First-principles data

* CuC2NH2Br in P-1: r2SCAN+rVV10 volume 13.2 Å³/atom; vs measured: volume 13.89 Å³/atom (120 K, diffraction)
* Ca3RhAg2 in Cmmm: r2SCAN bandwidth of hyperbolic dispersion 0.00 eV, mean imaginary part of the interband dielectric function from 800 to 2500 nm 39